PmPo (Fm-3m, no. 225)
functional: r2SCAN+rVV10
average volume per atom: 33.3 Å³ per atom
measured: volume 32.16 Å³/atom (diffraction)

La<sub>8</sub>Ge<sub>5</sub>Bi (I-4, no. 82)
functional: r2SCAN
average volume per atom: 30.4 Å³ per atom

MgAg<sub>3</sub>Zn<sub>2</sub> (Cmmm, no. 65)
functional: r2SCAN
average volume per atom: 16.2 Å³ per atom

Sr<sub>2</sub>CaTeO<sub>6</sub> (Fm-3m, no. 225)
functional: r2SCAN
average volume per atom: 14.0 Å³ per atom
measured: Sr2CaTeO6 (P21/c): volume 13.91 Å³/atom (diffraction)